formula; space group; case; method; remark; result; lab value
Sr2Nb2O7; Cmc21; -; r2SCANh; -; calculated band gap Eg 4.05 eV; band gap 3.9 eV (layered perovskite)
MnPd; Pm-3m; -; revPBE+D3; -; spin magnetic moment of Mn 3.71 μB; MnPd (P4/mmm): ordered moment 4.4 μB (for Mn, neutron diffraction)
C1b MnNiSb; -; -; r2SCAN; -; ΔHf -0.38 eV atom⁻¹; -
rhodochrosite (manganese(II) carbonate); R3̄c; -; BLYP; -; "rigidity modulus μ of the isotropic aggregate 38.7 GPa; isotropic modulus of elasticity E 101 GPa; Poisson's ratio of a randomly oriented polycrystal 0.310; C11 175 GPa; C12 76.7 GPa; C13 54.8 GPa"; C11 224 GPa (Brillouin scattering), C12 93 GPa (Brillouin scattering), C13 76 GPa (Brillouin scattering)
Ag₂Nb(S₂)(P₂S₆); Pnma; -; vdW-DF-cx; -; cell volume per atom 20.7 A^3/atom; volume 20.92 Å³/atom (diffraction)
Tl₂TeI₆; P2₁/c; -; AM05; -; ΔHf -0.35 eV atom⁻¹; -
Heusler Cu₂MnIn; -; -; rev-vdW-DF2; -; spin magnetic moment of Mn 3.57 μB; -
rock-salt CaO; Fm-3m; on the r2SCAN structure; r2SCAN with independent particles and G0W0's gap, where absorption reaches 1 per μm; by direct transitions alone, 0.45 eV above the indirect gap; calculated optical bandgap (Eg^opt) 6.90 eV; band gap 6.9 eV (direct, from optical data)
SnP₂S₆; R3; -; vdW-DF3-opt2; -; "a 6.016 Å; lattice constant c 19.188 Å"; a = 5.999, c = 19.424 Å (layered rhombohedral R3, hexagonal setting)
Ba2YGaTe5; Cmc21; -; PBE+D3; -; ΔHf -1.32 eV atom⁻¹; -
auricupride (Cu₃Au); -; -; revTPSS; -; cell volume per atom 12.8 A^3/atom; volume 13.08 Å³/atom (diffraction)
zincblende gallium(III) arsenide; F4̄3m; -; PBEsol; -; "top Γ-point phonon frequency ν_max with the long-range dipole-dipole (LO-TO) correction 280 cm-1; ωLO(q → 0) 280 cm-1"; zone-centre LO phonon 8.7 THz (n-type, approximate)
BaMgF4; Cmc21; on the r2SCAN+rVV10 structure; r2SCAN; of the electrons alone, at long wavelengths; "index of refraction (n) 1.50; refractive index anisotropy (Δn) 0.0267"; refractive index 1.439 (at 1060 nm, least principal value)
CsGdZnTe3; Cmcm; -; vdW-DF2; -; "a 4.622 Å; lattice constant b 17.194 Å; lattice constant c 12.179 Å"; a = 4.416, b = 16.715, c = 11.699 Å (153 K, X-ray diffraction, on the paper's own axes)
YbCd₆; I23; -; r2SCANh; -; ΔHf -0.23 eV atom⁻¹; -
Pt; Fm-3m; -; vdW-DF2; -; "rigidity modulus μ of the isotropic aggregate 25.3 GPa; isotropic modulus of elasticity E 72.4 GPa; Poisson's ratio of a randomly oriented polycrystal 0.430; C11 202 GPa; C12 157 GPa; C13 157 GPa"; shear modulus 61 GPa (fcc), Young's modulus 173 GPa (293 K, 99.9% Pt), Poisson's ratio 0.39 (fcc, 293 K), C11 346.7 GPa (single crystal, 300 K), C12 251 GPa (fcc)
Pb4V2O4(Se2O5)(SeO3)4; Fdd2; -; vdW-DF3-opt2; -; calculated band gap Eg 2.22 eV; -
GdAlO3 perovskite; Pnma; -; HSEsol; -; "a 5.274 Å; lattice constant b 7.383 Å; lattice constant c 5.202 Å"; a = 5.305, b = 7.449, c = 5.254 Å (295 K, diffraction, on the paper's own axes)
sulvanite-type copper niobium selenide; -; structure relaxed at the r²SCAN level; r2SCAN0; -; calculated min. direct gap 3.57 eV; smallest direct gap 2.45 eV (powder, optical absorption)
α-PdSn₂; -; -; HSEsol; -; cell volume per atom 21.0 A^3/atom; volume 21.37 Å³/atom (diffraction)
ferroelectric sodium nitrite; -; -; revPBE; -; cell volume per atom 15.3 A^3/atom; volume 13.00 Å³/atom (30 K, diffraction)
rocksalt europium(II) telluride; -; -; LDA; -; a 6.301 Å; a = 6.598 Å (rock salt, bulk)
delafossite cuprous chromite; -; -; r2SCAN+U; -; "rigidity modulus μ of the isotropic aggregate 61.3 GPa; isotropic modulus of elasticity E 165 GPa; Poisson's ratio of a randomly oriented polycrystal 0.342; C11 243 GPa; C12 81.8 GPa; C13 134 GPa"; C11 242 GPa (experimental value quoted from Aktas et al.)
FeSi-type osmium monosilicide; -; -; HSE06; -; cell volume per atom 13.3 A^3/atom; volume 13.22 Å³/atom (diffraction)